Computed values

In experiments on AsPO4 (Pnma), the volume is 12.71 Å³/atom (diffraction). We ran r²SCAN+rVV10 on AsPO<sub>4</sub> (space group Pnma) and found that its volume per atom is 12.4 Å^3/atom.

We ran r2SCAN on Lu<sub>3</sub>O<sub>4</sub>F (space group Cc) and found that its crystallographic density D<sub>x</sub> is 9.36 g/cm³ and its E<sub>coh</sub> per atom is 7.01 eV atom⁻¹.

When TiBe (space group Pm-3m) is calculated with the learned potential PET-OMATPES (at r²SCAN+rVV10's structures), the formation energy calculated with a machine-learned force field (MLFF) is -0.173 eV atom⁻¹, the ML-potential energy above hull E<sub>hull</sub> (own composition excluded from the hull) is 23 meV atom⁻¹ and the P<sub>MLIP</sub> (DFT cell) is 0.8 GPa.

We ran r²SCAN+rVV10 on CaMn2Sb2 (space group P-3m1) and found that its volume per atom is 26.0 Å^3/atom.

When Ca<sub>2</sub>BC<sub>2</sub>N<sub>2</sub>(CN) (space group R3m) is calculated with r²SCAN+rVV10, the volume per atom is 16.4 Å^3/atom.

We ran r²SCAN+rVV10 on Bi<sub>2</sub>CdS<sub>4</sub> (space group Pnma) and found that its volume per atom is 24.1 Å^3/atom.

When scandium oxychloride (space group Pmmn) is calculated with HSE06, the computed smallest direct band-gap energy E<sub>g</sub>,dir is 6.00 eV.

We ran r2SCAN on KAgNpS3 (space group Cmcm) and found that its incompressibility is 33 GPa.